DFT results

r²SCAN gives rhombohedral Hf2Ti3C2N3 [#160] an average DOS within approximately ±0.2 eV of the Fermi level of 0.259 states/eV per atom.

MACE-MPA-0+D3(BJ) (machine-learned potential) predicts that orthorhombic lutetium orthotantalate [#71] has an E_form of -3.4 eV/atom.

PET-OMat-S (machine-learned potential) predicts that orthorhombic Ni2FeMn [#65] (+2.4% biaxial strain in the (100) plane, other dimensions held) has a strain energy of 13.13 meV/atom and an average in-plane stress (tensile positive) of 7.474 GPa.

GGA-PBE gives monoclinic TiSiC2 [#8] (-2.4% biaxial strain in the (001) plane) a volume of 11 Å³ per atom.

GGA-PBEsol predicts that monoclinic NbAsP [#8] has a volume of 17 Å³ per atom.

GGA-PBEsol gives hexagonal AgCo [#187] (-2.4% uniaxial strain along [1-100]) a volume of 14 Å³ per atom.

GGA-PBE predicts that monoclinic HfGe4SiN8 [#12] (remark: doubtful: it includes the strain energy of another functional's geometry) has an E_form of -0.2 eV/atom.

GGA-PBE gives a sheet of GeSSe (+0.8% biaxial strain in its plane) (remark: doubtful) an E_vac − E_CBM of 5.7 eV.

SevenNet-0 (machine-learned potential) predicts that trigonal MoVTiN3 [#156] has an E_form of -1.0 eV/atom.

In experiments on unstrained CrNaSe2 (R-3m), the ordered moment is 2.3 μB (for Cr, neutron diffraction). SCAN predicts that rhombohedral CrNaSe2 [#166] (+3% shear strain between [0001] and [1-100]) has a largest local spin magnetic moment μ_spin of 3.068 Bohr magnetons.

Measurements on SrTiO3 (Pm-3m) find a smallest direct gap of 3.74 eV (photoelectrolysis quantum efficiency). r²SCAN gives cubic strontium titanium trioxide a calculated lowest direct bandgap of 2.593 eV.

MACE-MPA-0 (machine-learned potential) predicts that L12 GaFe3 (-0.75% biaxial strain in the (001) plane) has a strain energy of 0.352 meV/atom and an average in-plane stress (tensile positive) of -0.636 GPa.

MACE-MPA-0 (machine-learned potential) predicts that cubic NiSrBaAsO6 [#216] has a lowest Γ-point phonon frequency excluding acoustic modes (imaginary reported as negative) of 59.09 1/cm.

Experiment gives CdZn3O4 (alloy, P63mc) a band gap of 2.46 eV (film, near-band-edge luminescence). HSE06@PBE gives CdZn3O4 [Cm] (+2% biaxial strain in the (100) plane, other dimensions held) a calculated lowest direct bandgap of 1.891 eV.

PET-MAD-S 1.6 (machine-learned potential) predicts that cubic tungsten(VI) sulfide [#221] has a volume of 25 Å³ per atom.

GGA-PBE predicts that RuB2 [Pmmn] has an average DOS within approximately ±0.4 eV of the Fermi level of 0.249 states/eV per atom, a direction-averaged ω_p of 3.549 eV and an orientation-averaged ρλ product of 19.15 10⁻¹⁶ Ω m².

GGA-PBEsol predicts that trigonal InTaScC [#164] (P3m1 order with 0% unlike pairs) has an average DOS within approximately ±0.4 eV of the Fermi level of 0.409 states/eV per atom and an energy relative to the P-6m2 ordering of 85.89 meV/atom.

rev-vdW-DF2 predicts that trigonal Sn4Si4C5Ge3 [#156] (at 1.5 GPa) has a volume of 17 Å³ per atom.

GGA-PBE gives ScZnAlO4 [R3m] (+0.75% biaxial strain in the (0001) plane) (remark: doubtful) a hole conductivity effective mass (directional harmonic mean) of 1.803 m0.

r²SCAN gives ferroelectric lithium metatantalate (+0.75% uniaxial strain along [11-20]) (remark: without LO-TO splitting) a top zone-centre optical mode of 916 1/cm.

GGA-PBE gives orthorhombic Fe2TiHfH2 [#38] (-0.8% biaxial strain in the (001) plane) an average DOS within approximately ±0.2 eV of the Fermi level of 0.752 states/eV per atom, a spin polarization P close to the Fermi level of -14.36 %, a strain energy of 1.326 meV/atom and an average in-plane stress (tensile positive) of -2.537 GPa.

MACE-MPA-0 (machine-learned potential) gives Mg3CdO4 [Cm] an isotropic shear modulus μ (Hill approximation) of 38.91 GPa, a Hill Young's modulus E_H of 104.2 GPa, a ν_H of 0.340, a polycrystalline longitudinal elastic wave velocity v_l of 6.232 km/s, a v_t (polycrystal) of 3.070 km/s and a Θ_D (elastic) of 441.8 K.

GGA-PBE gives Cd2Hg2ZnTe5 [R3m] (+1.5% biaxial strain in the (0001) plane) an a of 4.700 angstrom, a c of 56.16 angstrom, a theoretical density of 6.165 g/cm³, a mean nearest-neighbor separation of 2.827 angstrom, a minimum distance from Cd to its nearest neighbors of 2.867 angstrom and a maximum distance from Cd to its first-shell neighbors of 2.876 angstrom.

GGA-PBEsol predicts that SiZr3O8 [R-3m] has a theoretical density of 5.876 g/cm³, a mean nearest-neighbor separation of 2.043 angstrom, an a of 3.565 angstrom, a c of 33.09 angstrom and an avg. NN distance at the Si site (8 neighbors) of 2.021 angstrom.

GGA-PBEsol predicts that tetragonal Al2GaF9 [#123] has an a of 3.709 angstrom, a c of 11.06 angstrom, a theoretical density of 3.215 g/cm³, a mean nearest-neighbor separation of 1.833 angstrom, a minimum distance from Ga to its nearest neighbors of 1.855 angstrom and a maximum distance from Ga to its first-shell neighbors of 1.925 angstrom.

GGA-PBE gives FeAg7As4 [C2/c] a volume of 20 Å³ per atom.

WC gives rhombohedral SnHg2NiLi4 [#160] (+1.6% uniaxial strain along [0001]) an average DOS within approximately ±0.2 eV of the Fermi level of 0.344 states/eV per atom.

r2SCAN+SOC predicts that trigonal Ta2ZrC3 [#164] (+0.8% uniaxial strain along [0001]) has a calculated bandgap of 0.0 eV.

Measurements on HfO2 (phase not stated) find a static permittivity of 25 (298 K). GGA-PBEsol gives tetragonal hafnium(IV) oxide (remark: doubtful) a total (electronic + ionic) dielectric constant of 61.

PBE+D3(BJ)+SOC predicts that cubic AuCu [#221] has an average DOS within approximately ±0.2 eV of the Fermi level of 0.295 states/eV per atom and an avg. Fermi velocity v_F of 11.74 10⁵ m/s.

PET-MAD-S 1.6 (machine-learned potential) gives monoclinic Al3InP4 [#6] a volume of 22 Å³ per atom.

GGA-PBEsol predicts that orthorhombic Ga2InPSb2 [#44] (+2.4% uniaxial strain along [100]) has a maximum distance from In to its first-shell neighbors of 2.782 angstrom and an average strain perpendicular to the loading direction of -0.618 %.